First-principles data

GGA-PBEsol run on NbCrC (P3m1) finished: density of states within about 0.2 eV of the Fermi level = 0.488 states/eV per atom, mean Fermi velocity = 3.711 10⁵ m/s
GGA-PBE run on ScHf2V (Pmm2) finished: density of states within about 0.2 eV of the Fermi level = 1.099 states/eV per atom, mean Fermi velocity = 2.266 10⁵ m/s, spin polarisation near the Fermi level = 21.46 %, largest spin moment on one atom = 1.229 μB
PBEsol+SOC run on NbTe2 (niobium ditelluride), ultrathin sheet, in-plane strain: -1.2%, biaxial finished: density of states within about 0.2 eV of the Fermi level = 1.120 states/eV per atom
GGA-PBEsol run on NiZnSn2 (P-3m1), (11-20)-plane biaxial strain: -1% finished: density of states within about 0.2 eV of the Fermi level = 0.378 states/eV per atom, mean Fermi velocity = 9.049 10⁵ m/s, energy relative to the unstrained cell = 1.708 meV/atom, mean in-plane stress, positive in tension = -1.448 GPa
r²SCAN run on PtPdTe2Se2 (Pm) finished: density of states within about 0.2 eV of the Fermi level = 0.376 states/eV per atom
GGA-PBE run on Ru5Ni3Ag2 (Cmmm) finished: density of states within about 0.2 eV of the Fermi level = 1.349 states/eV per atom
MS2 run on L10 NiCu (P4/mmm) (remark: doubtful) finished: density of states within about 0.2 eV of the Fermi level = 1.000 states/eV per atom
GGA-PBE run on CaCo2P2 (I4/mmm), at the lattice parameters of LaCo2P2 finished: density of states within about 0.2 eV of the Fermi level = 0.655 states/eV per atom, spin polarisation near the Fermi level = 30.34 %, largest spin moment on one atom = 0.399 μB, Drude plasma energy (mean over directions) = 4.101 eV, Drude plasma energy (in the basal plane) = 4.441 eV, Drude plasma energy (along c) = 3.318 eV; vs experiment: unstrained CaCo2P2 (collapsed tetragonal, I4/mmm): ordered moment 0.32 μB (powder, for Co, neutron diffraction)
GGA-PBEsol run on Fe5Co3Pt2 (P4/mmm), (001) in-plane biaxial strain of -3%, no out-of-plane cell relaxation finished: density of states within about 0.2 eV of the Fermi level = 0.827 states/eV per atom, spin polarisation near the Fermi level = -50.40 %, largest spin moment on one atom = 2.726 μB, mean in-plane stress, positive in tension = -15.63 GPa
DFT-LDA run on NiPdGe (P4/nmm) (remark: doubtful) finished: density of states within about 0.2 eV of the Fermi level = 0.154 states/eV per atom
r2SCAN+rVV10 run on ZrTi4N5 (Immm), under 1.5 GPa finished: density of states within about 0.2 eV of the Fermi level = 0.384 states/eV per atom
GGA-PBE run on beta-cobalt finished: density of states within about 0.2 eV of the Fermi level = 1.191 states/eV per atom, mean Fermi velocity = 3.683 10⁵ m/s, spin polarisation near the Fermi level = -74.41 %, shear modulus (Hill average) = 98.90 GPa, Young's modulus (Hill average) = 255.3 GPa, elastic constant C11 = 282.9 GPa; vs experiment: Young's modulus 199.7 GPa (β (fcc), 298 K), C11 225 GPa (298 K); Co (hcp, P63/mmc): shear modulus 76.4 GPa
GGA-PBE run on InNbO2S2 (Cmmm) finished: density of states within about 0.2 eV of the Fermi level = 0.262 states/eV per atom
DFT-LDA run on fcc antimony finished: density of states within about 0.2 eV of the Fermi level = 0.688 states/eV per atom, mean Fermi velocity = 13.98 10⁵ m/s
GGA-PBE run on SrCaRuO4 (I4mm) finished: density of states within about 0.2 eV of the Fermi level = 0.454 states/eV per atom
r²SCAN run on MnFe3 (Pmm2), (010)-plane biaxial strain: -0.8% finished: density of states within about 0.2 eV of the Fermi level = 1.077 states/eV per atom, mean Fermi velocity = 3.153 10⁵ m/s, energy relative to the unstrained cell = 2.979 meV/atom, mean in-plane stress, positive in tension = -5.874 GPa
r²SCAN run on Pd3NiGe4 (Pm) finished: density of states within about 0.2 eV of the Fermi level = 0.261 states/eV per atom
PBE+D3(BJ) run on TaZrS4 (P2/m), at the lattice parameters of TaPtS4 finished: density of states within about 0.2 eV of the Fermi level = 0.373 states/eV per atom
SCAN run on CaHfAs2 (R-3m) finished: density of states within about 0.2 eV of the Fermi level = 0.123 states/eV per atom
GGA-PBE run on B11 TiAg (P4/nmm) finished: density of states within about 0.2 eV of the Fermi level = 0.485 states/eV per atom
GGA-PBE run on MoNbAg2Al4 (Pmm2), (100)-plane biaxial strain: -1.6% finished: density of states within about 0.2 eV of the Fermi level = 0.608 states/eV per atom
PBE+rVV10L run on Sr2TiRuO6 (I4/m) finished: density of states within about 0.2 eV of the Fermi level = 0.574 states/eV per atom
AM05 run on α-tantalum hemicarbide (P-3m1) finished: density of states within about 0.2 eV of the Fermi level = 0.230 states/eV per atom, mean Fermi velocity = 4.412 10⁵ m/s
GGA-PBEsol run on Ti2W2IrCu3 (I4mm) finished: density of states within about 0.2 eV of the Fermi level = 0.748 states/eV per atom
GGA-PBEsol run on Cu2ZnSnO4 (P-3m1), (0001) in-plane biaxial strain of +2.25%, no out-of-plane cell relaxation (remark: doubtful) finished: density of states within about 0.2 eV of the Fermi level = 0.474 states/eV per atom
DFT-LDA run on CsCl-type PdIn finished: density of states within about 0.2 eV of the Fermi level = 0.334 states/eV per atom, mean Fermi velocity = 10.30 10⁵ m/s, shear modulus (Hill average) = 35.56 GPa, Young's modulus (Hill average) = 99.13 GPa, elastic constant C11 = 176.3 GPa, elastic constant C12 = 145.1 GPa
DFT-LDA run on Ag3In2Sn (P4/mmm), +1.5% uniaxial deformation along [100] finished: density of states within about 0.2 eV of the Fermi level = 0.364 states/eV per atom, uniaxial stress, positive in tension = 0.555 GPa
GGA-PBEsol run on breithauptite (nickel antimonide) (P63/mmc) finished: density of states within about 0.2 eV of the Fermi level = 0.517 states/eV per atom, mean Fermi velocity = 6.580 10⁵ m/s, Drude plasma energy (mean over directions) = 6.381 eV, Drude plasma energy (in the basal plane) = 6.564 eV, Drude plasma energy (along c) = 5.999 eV, resistivity times mean free path, ρλ (mean over directions) = 9.697 10⁻¹⁶ Ω m²
r²SCAN run on Nb2CuAl (Pmmm), +1% biaxial strain in the (001) plane finished: density of states within about 0.2 eV of the Fermi level = 0.604 states/eV per atom, mean Fermi velocity = 3.968 10⁵ m/s, energy relative to the unstrained cell = 2.615 meV/atom, mean in-plane stress, positive in tension = 2.582 GPa
r2SCAN+rVV10 run on HfZrNb2N4 (Pmm2) finished: density of states within about 0.2 eV of the Fermi level = 0.416 states/eV per atom
GGA-PBE run on WTaGe2Si2 (P4/mmm) finished: density of states within about 0.2 eV of the Fermi level = 0.243 states/eV per atom
GGA-PBEsol run on TaS2, sheet, +1% biaxial strain in its plane finished: density of states within about 0.2 eV of the Fermi level = 0.748 states/eV per atom, energy relative to the unstrained cell = 2.791 meV/atom, mean in-plane stress, positive in tension = 1.581 N/m